| compound | symmetry | theory | volume per atom [Å^3/atom] | experiment |
|---|---|---|---|---|
| CuAl2-type diiron boride | - | MS2 | 9.0 | volume 9.24 Å³/atom (diffraction) |
| sphene (calcium titanium silicate) | C2/c, no. 15 | PBE+D3 | 11.6 | volume 11.49 Å³/atom (diffraction) |
| BaTi4O9 | Pmmn | HSEsol | 12.1 | - |
| zincblende zinc sulfide | - | revPBE | 20.7 | volume 19.78 Å³/atom (diffraction) |
| NaCl-type lanthanum monotelluride | - | rVV10 | 35.0 | volume 33.32 Å³/atom (diffraction) |
| Al3 Ce1 Ni2 | P6/mmm, no. 191 | r²SCAN+D4 | 15.9 | - |
| K3Cu3Th2S7 | Cmcm | optB88-vdW | 23.4 | K3Cu3Th2S7 (Pbcn): volume 23.32 Å³/atom (273 K, diffraction) |
| rocksalt calcium oxide | - | LDA | 13.0 | volume 13.97 Å³/atom (293 K, diffraction) |
| vacancy-ordered double perovskite rubidium hexabromostannate | - | vdW-DF2 | 36.5 | - |
| Na2CdSnS4 | C2 | PBE0 | 26.9 | - |
| Ge1 In2 Li2 S6 | Cc, no. 9 | HSE06 | 23.2 | volume 22.29 Å³/atom (296 K, diffraction) |
| Ba3 Mg1 O9 Sb2 | P6_3/mmc, no. 194 | revPBE+D3 | 14.4 | volume 14.21 Å³/atom (diffraction) |
| Mg1 Se4 Sn1 Sr1 | Fdd2, no. 43 | revPBE+D3 | 27.7 | volume 28.47 Å³/atom (293 K, diffraction) |
| Th3Si2 | P4/mbm | rVV10 | 26.4 | volume 25.50 Å³/atom (diffraction) |
| aragonite calcium carbonate | Pnma, no. 62 | PBE | 11.7 | volume 12.52 Å³/atom (diffraction) |
| Nb2CAs MAX phase | P6_3/mmc, no. 194 | RPBE | 14.7 | - |